First-principles data

NiAs$_{2}$ [Fm$\bar{3}$m, #225] (wavelength: 633, thickness: 10) was studied in PBEsol, where its minimum plasma energy over polarizations equals 4.95 eV, its spectral reflectance at 633 nm equals 55 %, its quasi-static Q$_{LSPR}$ (−ε$_{1}$/ε$_{2}$) at 633 nm equals 0.00, its lightness in CIE L*a*b* colour space equals 84, its a* (redness/greenness) equals -9 and its color coordinate b* equals 4.
Zr$_{6}$RuPb$_{2}$ [P$\bar{6}$2m, #189] was studied in r2SCAN, where its logarithmic average phonon frequency ω$_{log}$ in r2SCAN equals 11.5 meV, its clean-limit London penetration depth (r2SCAN) equals 77 nm, its clean-limit coherence length (r2SCAN) equals 30 nm, its relative width of the superconducting gap distribution on the Fermi surface (r2SCAN functional) equals 43 % and its electron–phonon coupling constant times mean square phonon energy in r2SCAN equals 179 meV².
Within r2SCAN, ZrRuH$_{3}$ [Pm$\bar{3}$m, #221] is found to have a volume per atom of 8.8 Å³/atom.
Within r2SCAN, Os$_{4}$B$_{4}$H [P$\bar{3}$m1, #164] is found to have a ρ$_{calc}$ of 15.73 g/cm^3, a decomposition energy (negative if stable) of 160 meV/atom, an atomization energy per atom of 6.69 eV/atom and an electronic density of states at the Fermi level N(E$_{F}$) of 0.33 per eV per atom.
KBiOSe [P4/nmm, #129] was studied in PBEsol, harmonic, where its lowest Γ-point optical phonon frequency (PBEsol, negative if imaginary) equals 26 cm^-1, its highest Γ-point phonon frequency without LO-TO splitting (PBEsol) equals 600 cm^-1, its PBEsol-calculated frequency of the lowest-lying cell-doubling phonon (negative for an unstable mode) equals 14 cm^-1, its GGA-PBEsol frequency of the leading phonon instability (negative, 0 if absent) equals 0 cm^-1, its top of the phonon spectrum calculated with PBEsol equals 614 cm^-1 and its PBEsol mean phonon frequency ⟨ω⟩ equals 148 cm^-1.
Cs$_{2}$SnBiAs [Ima2, #46] was studied in r2SCAN, where its ΔE$_{f}$ equals -0.50 eV/atom.
Within r2SCAN+rVV10, from the optical spectrum, anti-CdI2-type Ta$_{2}$C is found to have a plasma frequency of the Drude term of 3.87 eV.
NaICl$_{4}$ [C2/m, #12] was studied in r2SCAN, where its theoretical energy band gap equals 2.50 eV.
Ba$_{3}$WO$_{5}$Cl$_{2}$ [Amm2, #38] was studied in r2SCAN+rVV10, where its ΔE$_{f}$ equals -2.97 eV/atom.
Within LDA, Na2Nb4O11 [Cmm2] is found to have a volume per atom of 12.6 Å³/atom. Experiment gives Na2Nb4O11 (C2/c) a volume of 12.01 Å³/atom (diffraction).
Na$_{2}$Ca$_{5}$I$_{12}$ [P$\bar{1}$, #2] was studied in r2SCAN, where its ΔE$_{f}$ equals -1.77 eV/atom.
CrTeCl [I4$_{1}$md, #109] was studied in r2SCAN+rVV10, where its ρ$_{calc}$ equals 4.83 g/cm^3, its decomposition energy (negative if stable) equals 22 meV/atom and its atomization energy per atom equals 3.46 eV/atom.
Within r2SCAN, CsPtH [Cmcm, #63] is found to have a ρ$_{calc}$ of 6.93 g/cm^3 and an atomization energy per atom of 3.25 eV/atom.
K2CuSb [Cmcm] was studied in DD-r2SCANH with spin-orbit coupling, where its smallest vertical gap relative to the band gap E$_{g}$, both from DD-r2SCANH equals 0.19 eV.
Within rev-vdW-DF2, NaSbI4 [C2/m] is found to have a volume per atom of 38.9 Å³/atom.
LiTcB$_{4}$ [Immm, #71] was studied in r2SCAN, where its volume per atom equals 8.1 Å³/atom.
Tc$_{2}$AlSi$_{2}$ [I4/mmm, #139] (compare: mixture) was studied in LDA, where its V$_{0}$ (LDA) equals 12.88 Å³/atom, its E$_{f}$ (LDA) equals -0.636 eV/atom and its LDA max. site moment equals 0.00 μB.
NaPt$_{2}$Se$_{3}$ [R$\bar{3}$m, #166] was studied in HSE06, where its theoretical energy band gap equals 1.25 eV.
Within r2SCAN+rVV10, BeSbHBO$_{4}$(OH) [P1, #1] is found to have a ρ$_{calc}$ of 4.20 g/cm^3, a decomposition energy (negative if stable) of 81 meV/atom and an atomization energy per atom of 5.07 eV/atom.
Within r2SCAN, rorisite (CaClF) [P4/nmm] is found to have a ρ$_{calc}$ of 3.06 g/cm^3, a decomposition energy (negative if stable) of -28 meV/atom and an atomization energy per atom of 4.94 eV/atom.
CaCdO$_{2}$ [I4$_{1}$/amd, #141] was studied in r2SCAN, where its magnetic moment per atom equals 0.00 μB per atom.
CaP$_{4}$ [P2$_{1}$/c, #14] was studied in r2SCAN, where its ΔE$_{f}$ equals -0.60 eV/atom.
BaO [Cmcm, #63] was studied in r2SCAN, where its magnetic moment per atom equals 0.00 μB per atom.
Within strained cells' levels (r2SCAN, without spin-orbit coupling), TeO2 [P21/c] (temperature: 300, bands: hse06, carriers: holes, doping: 19) is found to have a hole deformation potential of 1.4 eV.